According to RPBE, trigonal ordered CuIn0.5Al0.5O2 in P-3m1 (+0.8% biaxial strain in the (0001) plane) has a CBM effective mass of 0.52 m₀.
At the PET-OMAD-S (machine-learned potential) level, wurtzite MgS in P6_3mc shows a V/N of 22.5 Å3/atom. Measurements on MgS (Fm-3m) find a volume of 17.61 Å³/atom (diffraction).
According to DFT (PBE), GaAl7 in P4/mmm (remark: doubtful) has a DOS near EF (about ±0.2 eV) of 0.374 states/eV per atom.
According to GW (G0W0@PBE), AlNbO4 in P-4m2 has a calculated energy gap of 3.49 eV.
At the DFT (LDA) level, rock salt SrS (at 6 GPa) shows a CBM effective mass of 0.38 m₀.
According to MACE-MPA-0 (machine-learned potential), α-cristobalite GeO2 (+0.8% biaxial strain in the (110) plane) has a strain energy of 0.255 meV atom⁻¹ and an average in-plane stress (σxx + σyy)/2 (tensile > 0) of 0.319 GPa.
According to rev-vdW-DF2, ZrReS2Te2 in P-6m2 (at 1.5 GPa) has a DOS near EF (about ±0.2 eV) of 0.929 states/eV per atom.
At the DFT (PBEsol) level, Ni2GaSb in Pmn21 (+2.4% uniaxial strain along [001]) shows a V/N of 14.9 Å3/atom.
At the DFT (PBE) level, rhombohedral FeRuTi2O6 in R3 shows a heat of formation of -2.06 eV/atom.
According to MACE-MPA-0 (machine-learned potential), RhPtO4 in Cmmm (-0.75% uniaxial strain along [010]) has a strain energy of 0.525 meV atom⁻¹ and a longitudinal stress in uniaxial tension (+) or compression (−) of -2.075 GPa.
At the DFT (r2SCAN) level, cubic WV in Pm-3m shows a calculated energy gap of 0.00 eV.
According to DFT (PBEsol), Pb4SSeTe2 in Pmm2 (remark: doubtful: the result may have an error that comes from the set-up or the analysis) has a CBM effective mass of 0.14 m₀.
According to hybrid DFT (HSE06), GeSi5N8 in I-4 has a calculated energy gap of 5.13 eV.
According to PBE+U, trigonal Mn3YLiO8 in P3m1 has a calculated band gap on the k-point mesh, which may exceed the true gap (0 if below 0.1 eV) of 1.27 eV.
According to DFT (PBE), tetragonal NbP2 in I4/mmm (on the lattice of NbAs2) has a DOS near EF (about ±0.2 eV) of 0.499 states/eV per atom and an average vF of 7.616 10⁵ m/s.
According to DFT (PBEsol), tetragonal SnAlCu in I4mm (on the lattice of CuInSn) has a mean NN distance of 2.753 Å and a mean Al-site bond distance (CN = 13) of 3.103 Å.
According to MACE-MPA-0 (machine-learned potential), rhombohedral MoHfCN in R3m has a modulus of rigidity (Hill average) of 114.2 GPa, an E_Hill of 296.1 GPa, an elastic constant C11 of 407.7 GPa, an elastic constant C12 of 193.0 GPa, an elastic constant C13 of 163.9 GPa and an elastic constant C33 of 339.0 GPa.
According to MEAM (force field), B2 FeCo in Pm-3m (-3.6% biaxial strain in the (001) plane) (remark: without LO-TO splitting) has a highest optical phonon frequency at Γ of 300 cm-1.
At the r2SCAN+rVV10 level, tetragonal SnO shows a V/N of 17.2 Å3/atom. As measured, it has a volume of 17.48 Å³/atom (diffraction).
According to DFT (PBEsol), a sheet of BiSbSe3 (+2.4% biaxial strain in its plane) has a CBM effective mass of 0.10 m₀.
At the optB86b-vdW level, Nb shows a DOS near EF (about ±0.2 eV) of 1.551 states/eV per atom and an average vF of 5.511 10⁵ m/s.
According to DFT (PBEsol), orthorhombic VHfO4 in Cmmm has a DOS near EF (about ±0.2 eV) of 0.582 states/eV per atom, a near-EF spin polarization of 99.99 % and a maximum local spin moment of 1.017 μ_B.
According to DFT (r2SCAN), hexagonal Zn2Ni7CoLa2 in P-6m2 (+1% biaxial strain in the (0001) plane) has a DOS near EF (about ±0.4 eV) of 0.778 states/eV per atom, a near-EF spin polarization of -40.49 % and a maximum local spin moment of 1.554 μ_B.
According to DFT (r2SCAN), Cs4Cr2S5 in Cm (remark: doubtful: it includes the strain energy of another functional's geometry) has a heat of formation of -1.09 eV/atom.
According to SevenNet-l3i5 (machine-learned potential), tetragonal MnTiSr2O6 in P4/mmm (+1.6% biaxial strain in the (001) plane) (remark: not the ground state) has a V/N of 12.2 Å3/atom.
At the rev-vdW-DF2 level, Ge4SSe3 in Pm (+1% uniaxial strain along [010]) shows a maximum distance from S to its first-shell neighbors of 2.517 Å and an average transverse strain of -0.408 %.
At the MACE-MPA-0 (machine-learned potential) level, orthorhombic ordered Cs0.5K0.5Fe2As2 in Cmmm (-2.25% uniaxial strain along [100]) shows a strain energy of 3.028 meV atom⁻¹ and a longitudinal stress in uniaxial tension (+) or compression (−) of -2.061 GPa.
According to revPBE, orthorhombic Cu3Ba2YO7 in Pmmm (+1% biaxial strain in the (001) plane) has a calculated energy gap of 0.00 eV.
According to DFT (PBE), orthorhombic MoW2Se9 in Cmmm has a DOS near EF (about ±0.4 eV) of 0.818 states/eV per atom.
At the DFT (r2SCAN) level, orthorhombic LaMg2 in Cmcm shows a V/N of 28.3 Å3/atom. In the lab, LaMg2 (Fd-3m) shows a volume of 28.14 Å³/atom (diffraction).
At the DFT (LDA) level, orthorhombic BAl3As4 in Amm2 (+1.5% biaxial strain in the (100) plane) (remark: doubtful: the gap is so narrow that the bands may be inverted) shows a hole effective mass (harmonic mean over directions) of 0.152 m₀.
According to SCAN, orthorhombic MgSO4 in Cmcm (-0.75% uniaxial strain along [010]) has a CBM effective mass of 0.49 m₀.